{"formula": "witherite (barium carbonate)", "case": "temperature: 300", "xc": "hybrid DFT (HSE06)", "largest eigenvalue of the κl tensor at room temperature (HSE06 + BTE) [W/(m K)]": 2.10, "average isotopically pure lattice thermal conductivity at room temperature (BTE, HSE06) [W/(m K)]": 2.06, "fraction of the scattering of heat-carrying phonons arising from four-phonon (4ph) processes in an HSE06 Boltzmann transport calculation at room temperature [%]": 16.5, "phonon mean free path at 50% cumulative lattice thermal conductivity at room temperature (BTE, HSE06) [nm]": 11.6, "lattice contribution to the a-axis thermal conductivity at room temperature (HSE06 + BTE) [W/(m K)]": 1.97, "κL along b at room temperature (BTE, HSE06) [W/(m K)]": 2.09, "experiment": "thermal conductivity 2.3 W/(m K) (polycrystal, 99% dense, 308 K, steady state)"}